Computed values

Within DFT-r2SCAN, Li2ZrTeO6 [R3] (remark: doubtful) is found to have a hole conductivity effective mass (directional harmonic mean) of 2.596 mₑ.
Within DFT-r2SCAN, vacancy-ordered double perovskite dipotassium hexabromoplatinate (sheared by +2.4% between the [110] and [001] axes) is found to have a hole conductivity effective mass (directional harmonic mean) of 1.109 mₑ, an energy relative to the unstrained structure of 0.550 meV per atom and a shear stress τ of 0.238 GPa.
When KCl (Fm-3m) is measured, the melting point is 1044 K (CRC Handbook value). rock-salt KCl [Fm-3m] was studied in DFT-r2SCAN, where its hole conductivity effective mass (directional harmonic mean) equals 1.741 mₑ and its Tm equals 950.7 K.
Measurements on unstrained SiC (3C, F-43m) find a hole mass of 0.45 m_e. Within DFT-PBEsol, 3C-carborundum [F-43m, cubic] (+1.5% biaxial (001) strain at constant perpendicular cell length) is found to have a hole conductivity effective mass (directional harmonic mean) of 0.539 mₑ, an energy relative to the unstrained structure of 7.342 meV per atom and a mean in-plane stress (negative in compression) of 7.432 GPa.
Within DFT (LDA), LaNaO6Zr2 [P4/mmm, tetragonal] (remark: doubtful) is found to have a hole conductivity effective mass (directional harmonic mean) of 1.696 mₑ.
Within SCAN, yttrium monoaluminate [R32, rhombohedral] (uniaxially strained by -3% along [0001], zero transverse strain) (remark: doubtful) is found to have a hole conductivity effective mass (directional harmonic mean) of 1.711 mₑ.
BaHfMn2O6 [R3, rhombohedral] was studied in DFT-PBE, where its hole conductivity effective mass (directional harmonic mean) equals 2.328 mₑ and its largest local magnetic moment (spin contribution) equals 4.287 μ_B.
BaHf2O6Sr [P4/mmm, tetragonal] (biaxially strained by -1% in the (001) plane) was studied in GLLB-SC (remark: doubtful), where its hole conductivity effective mass (directional harmonic mean) equals 1.664 mₑ.